DFT results

Eu₃O₄Br (P4/mmm, no. 123) was studied in r2SCAN meta-GGA, where its formation energy per atom equals -2.90 eV atom⁻¹. When Eu3O4Br (Cmcm) is measured, the formation enthalpy is -2500 kJ/mol (give or take 0.028, at 298 K, from vapour pressures by Knudsen effusion).

Within r2SCAN meta-GGA, the (110) surface of TmCuPb (F4̄3m, no. 216) (remark: on (110), nearest to Cu) is found to have a dissociative chemisorption energy of CH₄ with fragments on neighbouring sites at the r²SCAN level of -1.20 eV.